Computed values

In the lab, unstrained GaInO3 (β-Ga2O3 type, C2/m) shows a band gap of 3.3 eV (approximate). Calculations on orthorhombic GaInO3 (No. 36) ((010) plane strained biaxially by +2%, remaining dimensions unchanged) with r2SCAN+D3(BJ) yield a theoretical smallest direct gap of 2.044 eV.
With rVV10, we obtain for monoclinic C5FeS5 (No. 15) (under 2 GPa pressure) a theoretical smallest direct gap of 1.697 eV.
With DFT-HSE06, we obtain for orthorhombic MgCd3S2Te2 (No. 25) a theoretical smallest direct gap of 1.690 eV.
Calculations on rhombohedral PtTi3S8 (No. 166) with GW (G₀W₀@HSE06) yield a theoretical smallest direct gap of 1.019 eV.
With DFT-HSE06, we obtain for rhombohedral Zn3Be2S5 (No. 160) (under 10 GPa pressure) a theoretical smallest direct gap of 4.435 eV and a hole mass (harmonic mean over directions) of 0.506 m_e.
Calculations on GeH2I2 (C2/m) with r2SCANh+SOC yield a theoretical smallest direct gap of 3.074 eV.
With GW (G₀W₀@PBE), we obtain for HfTiO4 (P-4m2) (on the lattice of HfSnO4) a theoretical smallest direct gap of 3.863 eV.
Calculations on vacancy-ordered double perovskite Cs2TeBr6 (Fm-3m) (-0.75% uniaxial strain along [001]) with DFT-HSE06 yield a theoretical smallest direct gap of 3.024 eV.
With evGW0@r2SCAN, we obtain for rhombohedral AlZn3ScO6 (No. 160) (under 3 GPa pressure) a theoretical smallest direct gap of 4.548 eV.
Calculations on Rb2Si2Se5 (C2/c) (-3.6% biaxial strain in the (001) plane, other dimensions held) with DFT-r2SCAN yield a theoretical smallest direct gap of 3.019 eV.
Calculations on Y3ScO6 (R-3) (+2.25% biaxial strain in the (10-10) plane, other dimensions held) with TASK yield a theoretical smallest direct gap of 6.082 eV.
Calculations on monoclinic Cu2YLaCa2Se6 (No. 6) with DFT-PBEsol yield a theoretical smallest direct gap of 0.486 eV.
When BaTiS3 (hexagonal room-temperature phase, P63cm) is measured, the band gap is 0.3 eV (300 K, scanning tunnelling spectroscopy). With WC, we obtain for BaTiS3 (P3m1) a theoretical smallest direct gap of 0.815 eV.
With evGW0@r2SCAN, we obtain for orthorhombic ZnBa3O4 (No. 38) a theoretical smallest direct gap of 3.205 eV and a median energy of the optical transitions of 8.993 eV.
Calculations on orthorhombic LiGeNO (No. 59) (at the lattice parameters of LiSnNO) with DFT-HSE06 yield a theoretical smallest direct gap of 1.863 eV.
With DFT-HSE06, we obtain for monoclinic AlBi2S4I (No. 12) ((001) plane strained biaxially by +2%, remaining dimensions unchanged) a theoretical smallest direct gap of 2.125 eV and a median energy of the optical transitions of 4.681 eV.
With GW (G₀W₀@PBE), we obtain for trigonal AlGaCu2O4 (No. 164) (biaxial ε∥ = +1.6%, (0001) plane) a theoretical smallest direct gap of 3.441 eV.
With DFT-HSE06, we obtain for hexagonal WZnN2 (No. 186) (under 10 GPa pressure) a theoretical smallest direct gap of 2.080 eV.
Experiment gives BiSBr (Pnma) a smallest direct gap of 1.97 eV (nanostructure, diffuse reflectance). Calculations on demicheleite-(Br) (BiSBr) (biaxial ε∥ = +2.4%, (010) plane) with HSE06@PBE yield a theoretical smallest direct gap of 2.877 eV.
With DFT-HSE06, we obtain for Ag2SnS2Te (Imm2) a theoretical smallest direct gap of 0.997 eV.
With HSE06+D3, we obtain for monoclinic C9H6CrO3 (No. 11) (under 2 GPa pressure) a theoretical smallest direct gap of 4.333 eV.
Calculations on stannite-type InMn2CuSe4 (No. 121) (uniaxial strain ∥ [110]: +1%) with DFT-HSE06 yield a theoretical smallest direct gap of 1.873 eV, a hole mass (harmonic mean over directions) of 0.721 m_e, a largest spin moment on one atom of 4.514 μB, an energy relative to the unstrained cell of 0.423 meV/atom and a uniaxial stress, positive in tension of 0.519 GPa.
Calculations on tetragonal AgCuAs2N4 (No. 82) (at the lattice parameters of CuAgP2N4) with DFT-HSE06 yield a theoretical smallest direct gap of 2.505 eV.
With GW (G₀W₀@PBEsol), we obtain for triclinic Co8P8Te5Se3 (No. 1) (biaxial ε∥ = -1%, (001) plane) a theoretical smallest direct gap of 0.985 eV.